Computed values

Calculations on CeInNSe2 (P4/nmm) with DFT (r2SCAN) yield a cell volume per atom of 21.9 Å3/atom.
Calculations on ScNbO2F4 (Amm2) with r2SCAN+rVV10 yield a cell volume per atom of 15.8 Å3/atom.
Calculations on Hg3In (Pm-3m) with DFT-PBEsol yield a cell volume per atom of 23.9 Å3/atom.
Calculations on dicesium disulfide (Immm) with r2SCAN+rVV10 yield a cell volume per atom of 41.5 Å3/atom. In experiments on it, the volume is 43.97 Å³/atom (diffraction).
Calculations on the magnesium nitride Mg3N (P63/mmc) with DFT (r2SCAN) yield a cell volume per atom of 17.2 Å3/atom.
With r2SCAN+rVV10, we obtain for NaBiS2 (Fd-3m) a cell volume per atom of 23.4 Å3/atom.
With DFT (r2SCAN), we obtain for hcp TcH a cell volume per atom of 8.0 Å3/atom.
With r2SCAN+rVV10, we obtain for the thallium magnesium hafnium selenide Tl2MgHfSe4 (C2/c) a cell volume per atom of 25.6 Å3/atom.
With rev-vdW-DF2, we obtain for the potassium niobium oxide KNbO2 (P63/mmc) a cell volume per atom of 12.6 Å3/atom.
With DFT-PBEsol, we obtain for half-Heusler LiMgSb (F-43m) a cell volume per atom of 24.0 Å3/atom.
Calculations on α-manganese monoarsenide with DFT-PBE yield a cell volume per atom of 15.9 Å3/atom. Experiment gives MnAs (Pnma) a volume of 16.73 Å³/atom (diffraction).
Calculations on Lu2PtH2Se (P-6m2) with r2SCAN+D3 yield a cell volume per atom of 15.2 Å3/atom.